When ZrMoS2SeTe (P1) is calculated with rVV10 (remark: doubtful: it relaxed to a cell whose proportions differ from the given one's by over 8%), the volume per atom is 23 Å3/atom.
When MgCu5 (Cmmm) is calculated with PBEsol, the N(E) within ~0.2 eV of EF is 0.311 states/eV per atom, the Hill-averaged shear modulus GH is 49.02 GPa, the VRH Young's modulus is 130.4 GPa, the polycrystalline Poisson's ratio ν (Hill average) is 0.330, the longitudinal wave velocity of the polycrystalline aggregate is 5.008 km s⁻¹ and the isotropic aggregate VS is 2.521 km s⁻¹.
We ran PET-MAD-S 1.6 (machine-learned potential) on Ir₇Cd (Fm3̄m, No. 225) and found that its lowest optical phonon frequency at Γ (imaginary shown as negative) is 66.78 1/cm.
When CaMg₂VO₄ (Cmmm, No. 65) is calculated with r2SCAN (remark: not the ground state), the volume per atom is 11 Å3/atom.
When Mg₂Cd₃S₅ (Imm2, No. 44) (ε_biax = +2% in the (100) plane, all other strains zero) is calculated with r2SCAN, the total (electronic + ionic) dielectric constant is 8.
When HfTi₃Zn₂ (P3̄m1, No. 164) is calculated with MACE-MPA-0 (machine-learned potential), the volume per atom is 17 Å3/atom.
When barium aluminate (BaAl₂O₄) (C2, No. 5) is calculated with PBEsol, the heat of formation is -3.1 eV/atom. In the lab, BaAl2O4 (P63) shows a formation enthalpy of -2324 kJ/mol, or -3.441 eV/atom (298 K, Kubaschewski's thermochemical tables).
When LuCuGa (P6₃/mmc, No. 194) is calculated with PBEsol (remark: without LO-TO splitting), the highest phonon wavenumber at q = 0 (without LO–TO splitting) is 229 1/cm.